Simulation summary

Q: What does HSE06 give for magnesium hafnate [R-3] (wavelength: 589)?
A: The index of refraction at λ = 589 nm (HSE06) is 1.89 and the HSE06 birefringence at 589 nm is 0.078.

Q: What does r²SCAN+rVV10 give for the NaAsTe2 (10-17) surface [R-3m]?
A: The surface energy σ is 0.37 J/m2.

Q: What does HSE06 give for Ba5Nb4O15 [P-3m1]?
A: The calculated smallest direct band-gap energy E_g,dir is 4.17 eV.
When it is measured, the smallest direct gap is 3.9 eV (powder, diffuse reflectance).

Task: estimate the first-order quasi-harmonic phonons in HSE06 (with r²SCAN's k-mesh correction) result for gahnite (zinc aluminate).
Answer: proportion of the positive thermal expansion contribution cancelled by negative-Grüneisen phonons at 300 K in HSE06 0.00 %

Q: What does HSE06 give for Sc3Al5O12 [Ia-3d]?
A: The calculated band gap is 5.84 eV.

Q: What does r2SCAN give for SnCdAg2Se2S2 [C2]?
A: The net spin moment is 0.00 Bohr magnetons per atom.

Q: What does r2SCAN give for the ZrSi2O6 (111) surface [C2/c]?
A: The ionization energy is 6.82 eV.

Task: estimate the r2SCAN result for Os3Y2B5 [C2].
Answer: average volume per atom 13.7 Å³/atom

Task: estimate the r2SCAN result for Hf3MgN4 [I4/mmm].
Answer: average volume per atom 11.3 Å³/atom

Task: estimate the derived from AMSET without the carriers' screening of phonons (r²SCAN's bands fitted to HSE06's, with spin-orbit coupling), and from the phonons' Boltzmann equation (r²SCAN) result for zinc-blende cadmium sulfide [F-43m].
Answer: figure of merit zT at 600 K and optimal hole doping, with κ_l scaled from its 300 K value 0.135

Task: estimate the HSE06 result for BiSr4I5 [C2/m].
Answer: highest Γ-point phonon frequency without LO–TO splitting (HSE06) 137 cm-1, integrated molar absorption coefficient of the strongest IR line at the HSE06 level 245 km/mol per formula unit, total IR intensity per unit volume (HSE06) 2.07 km/mol per Å³, fraction of the total IR intensity in the strongest line (HSE06) 26 % and position of the strongest IR peak (HSE06) 105 cm-1

Q: What does r²SCAN+rVV10 give for InAsTe3 [Cm] (spin polarization neglected)?
A: The average volume per atom is 30.6 Å³/atom.

Task: estimate the HSE06 result for NiTi2O10P2 [P21/c].
Answer: highest Γ-point phonon frequency without LO–TO splitting (HSE06) 1168 cm-1, Raman scattering efficiency of the strongest peak above 50 cm⁻¹ (HSE06) 655.2 10⁻⁹ per cm and steradian, total Raman scattering efficiency above 50 cm⁻¹ (HSE06, LO modes excluded) 1390.1 10⁻⁹ per cm and steradian, integrated intensity of the strongest Raman mode normalized to the total spectral area, calculated with HSE06 47 % and wavenumber of the most intense Raman band calculated with HSE06 721 cm-1

Task: estimate the HSE06 result for CuSiON [Pmc21].
Answer: calculated smallest direct band-gap energy E_g,dir 2.67 eV, mass per unit volume 4.05 g/cm3 and signed distance to the hull of all other phases (positive above) 88 meV/atom

Task: estimate the Boltzmann equation in r²SCAN result for MgSb2O6 [P42/mnm].
Answer: r2SCAN coherence fraction κ_C/(κ_P + κ_C) at 300 K 1.03 %, ratio of κ_L in the most conductive direction to that in the least conductive at 300 K (Boltzmann transport, r²SCAN) 1.20, lowest principal lattice thermal conductivity at 300 K from the phonon Boltzmann equation with r2SCAN force constants 27.52 W/(m·K), mean fractional phonon linewidth ⟨Γ/ω⟩ at T = 300 K from r²SCAN 0.7 % and Tr(κ_L)/3 at 300 K from DFT (r2SCAN) and the Boltzmann transport equation 29.33 W/(m·K)

Q: What does r2SCAN give for the (310) surface of GaAl3As4 [P-43m] (remark: perhaps lowered by a distortion)?
A: The surface energy σ is 1.08 J/m2.